Simulation summary

Ga2LaGe2 [P-3m1]
functional: MACE-MPA-0 (machine-learned potential)
elastic constant C44: 23.14 GPa
Poisson's ratio (Hill average): 0.324
longitudinal speed of sound in a polycrystal: 3.780 km/s
transverse speed of sound in a polycrystal: 1.928 km/s
elastic Debye temperature: 226.2 K

InGeCrF6 [P3], -1.5% axial strain in the [11-20] direction
functional: r²SCAN+rVV10
remark: doubtful
largest spin moment on one atom: 2.511 μB
energy relative to the unstrained cell: 0.617 meV/atom
uniaxial stress, positive in tension: -0.833 GPa

IrErSi3 [I4mm]
functional: PBEsol+U
net moment: 0.47 μB per atom

PbAlSc3 [Pm-3m]
functional: DFT-PBEsol
remark: without LO-TO splitting
top optical phonon: 443 cm⁻¹

Mo2PtNbS8 [P-6m2]
functional: rVV10
density of states within about 0.4 eV of the Fermi level: 0.433 states/eV per atom
shear modulus (Hill average): 24.75 GPa
Young's modulus (Hill average): 64.03 GPa
elastic constant C11: 157.4 GPa
elastic constant C12: 58.38 GPa
elastic constant C13: 15.68 GPa

Ta3Pd2 [I4/mmm], +1% biaxial strain in the (001) plane
functional: r²SCAN+SOC
density of states within about 0.2 eV of the Fermi level: 0.682 states/eV per atom
mean in-plane stress, positive in tension: 2.727 GPa

lead tetrachloride [C2/c], 3 GPa
functional: rVV10
remark: without LO-TO splitting
top optical phonon: 320 cm⁻¹

PtIrMo [I4mm]
functional: PBEsol+DMFT
largest lasting moment of a d shell in the paramagnet: 0.108 μB
largest instantaneous moment of a d shell: 1.757 μB
mass enhancement of the quasiparticles: 1.054

ZnMgSe2 [R-3m]
functional: DFT-r2SCAN
volume: 19.6 Å³ per atom

AlGaRu2 [P4/mmm]
functional: DFT-r2SCAN
elastic Debye temperature: 486.2 K

InTi2C MAX phase, -2.25% axial strain in the [0001] direction
functional: DFT-HSE06
volume: 14.6 Å³ per atom

calcium sulfate [I41/amd]
functional: DFT-PBEsol
calculated smallest direct gap: 5.954 eV

Ga6As5Sb [P-4m2]
functional: DFT-PBEsol
energy of formation: -0.27 eV per atom

SrCuO2 [Cmmm]
functional: DFT-r2SCAN
lattice constant a: 5.523 Å
lattice constant b: 5.525 Å
lattice constant c: 3.449 Å
density: 5.780 g/cm³
mean distance to the nearest neighbour: 2.116 Å
mean distance from Sr to its 8 nearest neighbours: 2.605 Å
observed: SrCuO2 (Cmcm): density = 5.32 g/cm³ (single crystal, X-ray density)

CdZnSrF6 [P312]
functional: WC
bulk modulus: 69 GPa

PbZnSeTe [Cc]
functional: DFT (LDA)
remark: doubtful: it includes the strain energy of another functional's geometry
energy of formation: -0.36 eV per atom

RbHBrI [Pm]
functional: DD-RSH-CAM
calculated band gap: 6.62 eV

Au3Nb [P63/mmc]
functional: DFT-r2SCAN
volume: 17.6 Å³ per atom

NiSn [P63/mmc], +1.5% uniaxial strain along [0001], other dimensions held
functional: DFT-r2SCAN
remark: without LO-TO splitting
top optical phonon: 242 cm⁻¹

Ga2AlBP4 [R3m], -2.25% biaxial strain in the (11-20) plane, other dimensions held
functional: DFT-r2SCAN
remark: doubtful
mean electronic relative permittivity: 8.990
long-wavelength refractive index (mean over directions): 2.998

YKSeTe [R3m]
functional: DFT-PBEsol
volume: 31.1 Å³ per atom

In2SbGaAlAs5 [Cm], +1.5% uniaxial strain along [001]
functional: DFT-r2SCAN
longest distance from Al to its first shell of neighbours: 2.518 Å
mean transverse strain: -0.550 %

sulfur [Cmme], 2 GPa
functional: HSE06+D3
longest distance from S to its first shell of neighbours: 1.857 Å
change in volume: -15.42 %

Sn5Si3C2 [R3m]
functional: DFT-PBEsol
density of states within about 0.2 eV of the Fermi level: 0.475 states/eV per atom

Au4MnHf [C2/m], sheared by +4.5% between the [010] and [100] axes
functional: PBEsol+DMFT
largest lasting moment of a d shell in the paramagnet: 3.934 μB
largest instantaneous moment of a d shell: 4.016 μB

In5Al3 [Amm2]
functional: HISS
remark: doubtful: the cell and its end members may not have kept one structure
energy of mixing from Al and In in the P63/mmc structure: 158.3 meV/atom

Cu3Rh4Ge2 [P-3m1]
functional: MS0
density of states within about 0.2 eV of the Fermi level: 0.658 states/eV per atom

scandium vanadate [P2/c], -1.6% axial strain in the [010] direction
functional: DFT-r2SCAN
remark: without LO-TO splitting
top optical phonon: 867 cm⁻¹
observed: unstrained ScVO4 (I41/a): highest zone-centre phonon = 826.1 cm⁻¹ (powder, Raman)

In2Ca2S5 [P-3m1], +1.6% biaxial strain parallel to (0001)
functional: HSE06+D3
volume: 25.7 Å³ per atom

InLaSeS [Pm]
functional: DFT-HSE06
volume: 25.5 Å³ per atom

Ga4AsSb3 [P3m1]
functional: DFT-HSE06
density of states within about 0.2 eV of the Fermi level: 0.014 states/eV per atom

Sn3Pt2S8Se2 [P3m1], -1% uniaxial strain along [11-20]
functional: PET-OMat-S+D3(BJ) (machine-learned potential)
energy relative to the unstrained cell: 0.754 meV/atom
uniaxial stress, positive in tension: -1.201 GPa